L21 TiMnRh2 / r²SCAN / bulk modulus 198 GPa
Ag6SeSF2 (P1) / r²SCAN / bulk modulus 46 GPa
Cr3GaN (P-4m2) / r²SCAN / bulk modulus 128 GPa
hexagonal ε-NbN / r²SCAN / bulk modulus 279 GPa; vs observed: NbN (hexagonal epsilon-NbN, P63/mmc): bulk modulus 360 GPa (powder, synchrotron XRD in diamond-anvil cell)
KCu(CO3)F (Pmc21) / r²SCAN / bulk modulus 60 GPa
Hf2Cu2Sn (Cmmm) / r²SCAN / bulk modulus 129 GPa
Y2RhAl3 (P63/mmc) / r²SCAN / bulk modulus 102 GPa
TaRhPd2 (P4/mmm) / r²SCAN / bulk modulus 248 GPa
Ag2BiO3 (Pnn2) / r²SCAN / bulk modulus 108 GPa
C5H4MgN2O5 (P2_1) / r2SCAN+rVV10 / bulk modulus 39 GPa
ScFe3Ge2 (P6_3/mmc) / r²SCAN / bulk modulus 109 GPa
Ca2In3Bi3 (Pmmm) / r2SCAN+rVV10 / bulk modulus 44 GPa